MoCoAl10 (R-3, #148) (biaxially strained by +1.6% in the (0001) plane) was studied in DFT (PBEsol), where its lattice parameter a equals 4.959 Å, its cell parameter along the c axis equals 25.60 Å, its calculated density equals 3.881 g/cm³, its mean NN distance equals 2.654 Å, its shortest Mo–X distance (X in the first shell) equals 2.705 Å and its maximum distance from Mo to its first-shell neighbors equals 2.863 Å.
Within DFT (PBEsol), AgGaSeTe (Cc, #9) (biaxially strained by +1.2% in the (001) plane) is found to have a lattice parameter a of 8.720 Å, a unit-cell edge length b of 8.720 Å, a cell parameter along the c axis of 7.098 Å, a calculated density of 5.878 g/cm³, a mean NN distance of 2.533 Å and a shortest Se–X distance (X in the first shell) of 2.445 Å.
Within DFT (PBEsol), ScInSi2O7 (C2, #5) (biaxially strained by +2% in the (001) plane) is found to have a lattice parameter a of 6.702 Å, a unit-cell edge length b of 8.754 Å, a cell parameter along the c axis of 4.628 Å, a calculated density of 4.123 g/cm³, a mean NN distance of 1.727 Å and a shortest Sc–X distance (X in the first shell) of 2.099 Å.
WTiO4 (Cmmm) (-1% uniaxial strain along [001]) was studied in DFT (PBEsol), where its lattice parameter a equals 6.650 Å, its unit-cell edge length b equals 6.881 Å, its cell parameter along the c axis equals 2.812 Å, its calculated density equals 7.632 g/cm³, its mean NN distance equals 1.971 Å and its shortest Ti–X distance (X in the first shell) equals 1.962 Å.
Within DFT (PBEsol), Co2Ni3Si10 (I4/mmm, #139) (biaxially strained by -0.75% in the (001) plane) is found to have a lattice parameter a of 3.747 Å, a cell parameter along the c axis of 26.94 Å, a calculated density of 5.046 g/cm³, a mean NN distance of 2.295 Å, a shortest Si–X distance (X in the first shell) of 2.285 Å and a maximum distance from Si to its first-shell neighbors of 2.731 Å.
When Sn (Fd-3m) is measured, a = 6.489 Å (298 K, semiconducting form) and the density is 5.75 g/cm³ (gray tin). diamond cubic elemental tin was studied in DFT (PBEsol), where its lattice parameter a equals 6.523 Å, its calculated density equals 5.683 g/cm³, its mean NN distance equals 2.824 Å and its minimum nearest-neighbour distance for Sn equals 2.824 Å.
Within DFT (r2SCAN), Mg4ZrSnO8 (P2/m, #10) (biaxially strained by +4.5% in the (001) plane) is found to have a lattice parameter a of 5.370 Å, a unit-cell edge length b of 3.231 Å, a cell parameter along the c axis of 9.625 Å, a calculated density of 4.327 g/cm³, a mean NN distance of 2.047 Å and a shortest Mg–X distance (X in the first shell) of 2.032 Å.
Hg3Ni2Sb3 (Pn-3m, #224) was studied in DFT (PBE), where its lattice parameter a equals 7.013 Å.
In the lab, Ta2O5 (rhombic) shows a density of 8.2 g/cm³. Within DFT (PBE), tantalum(V) oxide (Pmmn, #59) is found to have a lattice parameter a of 3.864 Å, a unit-cell edge length b of 13.11 Å, a cell parameter along the c axis of 3.909 Å, a calculated density of 7.414 g/cm³, a mean NN distance of 1.912 Å and a shortest Ta–X distance (X in the first shell) of 1.866 Å.
Co2PtNiSi4 (Pm, #6) (-1.2% uniaxial deformation along [010]) was studied in DFT (r2SCAN), where its lattice parameter a equals 5.173 Å, its unit-cell edge length b equals 3.296 Å, its cell parameter along the c axis equals 5.847 Å, its calculated density equals 8.061 g/cm³, its mean NN distance equals 2.278 Å and its shortest Ni–X distance (X in the first shell) equals 2.325 Å.
Within PBE+D3(BJ), SbNbAs2F2 (P-6m2, #187) is found to have a lattice parameter a of 3.070 Å, a cell parameter along the c axis of 12.94 Å, a calculated density of 6.331 g/cm³ and a mean NN distance of 2.582 Å.
RuRhCo2 (P3m1) (+0.75% biaxial strain in the (0001) plane) was studied in DFT (PBEsol), where its lattice parameter a equals 2.638 Å, its cell parameter along the c axis equals 8.128 Å, its calculated density equals 10.91 g/cm³, its mean NN distance equals 2.483 Å, its shortest Co–X distance (X in the first shell) equals 2.422 Å and its maximum distance from Co to its first-shell neighbors equals 2.638 Å.
As measured, unstrained GeO2 (hexagonal, P3121) has a density of 4.25 g/cm³ (298 K). As measured, unstrained GeO2 (α-quartz type, P3221) has a = 4.984, c = 5.648 Å. Within DFT (PBEsol), alpha-quartz GeO2 (P3221) (+3% biaxial strain in the (0001) plane) is found to have a lattice parameter a of 5.137 Å, a cell parameter along the c axis of 5.612 Å, a calculated density of 4.064 g/cm³, a mean NN distance of 1.753 Å, a shortest O–X distance (X in the first shell) of 1.753 Å and a maximum distance from O to its first-shell neighbors of 1.758 Å.
Within DFT (PBE), ordered Cd0.5Zn0.5S (Pmn21, #31) is found to have a lattice parameter a of 4.002 Å, a unit-cell edge length b of 7.040 Å, a cell parameter along the c axis of 6.535 Å, a calculated density of 4.364 g/cm³ and a mean NN distance of 2.408 Å.
Experiment gives YTaO4 (phase not stated) a density of 7.5 g/cm³ (Nb-activated phosphor). yttrium orthotantalate (C2/m, #12) was studied in DFT (PBE), where its lattice parameter a equals 13.58 Å, its unit-cell edge length b equals 3.995 Å, its cell parameter along the c axis equals 7.171 Å, its calculated density equals 5.947 g/cm³, its mean NN distance equals 1.984 Å and its lattice angle β of the conventional cell equals 106.6 deg.
Within DFT (LDA), Fe7Ni (C2/m, #12) (biaxially strained by +1% in the (001) plane) is found to have a lattice parameter a of 9.202 Å, a unit-cell edge length b of 7.876 Å, a cell parameter along the c axis of 2.364 Å, a calculated density of 8.854 g/cm³, a mean NN distance of 2.364 Å and a shortest Ni–X distance (X in the first shell) of 2.364 Å.
Within DFT (r2SCAN), Sc5InN6 (Cmmm, #65) (biaxially strained by +1% in the (100) plane) is found to have a lattice parameter a of 4.509 Å, a unit-cell edge length b of 13.76 Å, a cell parameter along the c axis of 4.581 Å, a calculated density of 4.948 g/cm³, a mean NN distance of 2.241 Å and a shortest In–X distance (X in the first shell) of 2.255 Å.
Within DFT (PBEsol), Ti2CN (R-3m) is found to have a lattice parameter a of 3.006 Å, a cell parameter along the c axis of 29.46 Å, a calculated density of 5.261 g/cm³, a mean NN distance of 2.114 Å, a shortest Ti–X distance (X in the first shell) of 2.108 Å and a maximum distance from Ti to its first-shell neighbors of 2.144 Å.
In the lab, TiO2 (Pbcn) shows a = 4.531, b = 5.501, c = 4.906 Å (powder, on the paper's own axes). In the lab, unstrained TiO2 (columbite TiO2-II, Pbcn) shows a density of 4.33 g/cm³. Within DFT (PBEsol), titanium(IV) oxide-II (Pbcn, #60) (biaxially strained by +2.4% in the (010) plane) is found to have a lattice parameter a of 4.650 Å, a unit-cell edge length b of 5.371 Å, a cell parameter along the c axis of 5.003 Å, a calculated density of 4.245 g/cm³, a mean NN distance of 1.892 Å and a shortest Ti–X distance (X in the first shell) of 1.892 Å.
Experiment gives unstrained Y3Al2 (P42/mnm) a = 8.239, c = 7.648 Å. Experiment gives unstrained Y3Al2 (phase not stated) a density of 4.101 g/cm³ (X-ray density). Y3Al2 (P42/mnm, #136) (+2.4% uniaxial deformation along [001]) was studied in DFT (PBE), where its lattice parameter a equals 8.190 Å, its cell parameter along the c axis equals 7.814 Å, its calculated density equals 4.064 g/cm³, its mean NN distance equals 2.997 Å, its shortest Y–X distance (X in the first shell) equals 3.075 Å and its maximum distance from Y to its first-shell neighbors equals 3.945 Å.
Hf4CN3 (Pm-3m, #221) was studied in DFT (r2SCAN), where its lattice parameter a equals 4.542 Å, its calculated density equals 13.61 g/cm³, its mean NN distance equals 2.271 Å, its shortest N–X distance (X in the first shell) equals 2.271 Å and its maximum distance from N to its first-shell neighbors equals 2.271 Å.
Within DFT (PBE), VW3Ge4Si4 (Imm2, #44) (at p = 5 GPa) is found to have a lattice parameter a of 4.583 Å, a unit-cell edge length b of 9.168 Å, a cell parameter along the c axis of 8.015 Å, a calculated density of 9.915 g/cm³, a mean NN distance of 2.611 Å and a shortest W–X distance (X in the first shell) of 2.619 Å.
Within DFT (PBE), SnGe3HfSiN8 (Pm, #6) (+0.75% uniaxial deformation along [100]) is found to have a lattice parameter a of 8.235 Å, a unit-cell edge length b of 3.192 Å, a cell parameter along the c axis of 8.391 Å, a calculated density of 5.638 g/cm³, a mean NN distance of 1.864 Å and a shortest Ge–X distance (X in the first shell) of 1.851 Å.
Within DFT (PBE), InGaCdO4 (R3m, #160) is found to have a lattice parameter a of 3.431 Å, a cell parameter along the c axis of 27.43 Å, a calculated density of 6.429 g/cm³, a mean NN distance of 2.067 Å, a shortest O–X distance (X in the first shell) of 1.950 Å and a maximum distance from O to its first-shell neighbors of 2.260 Å.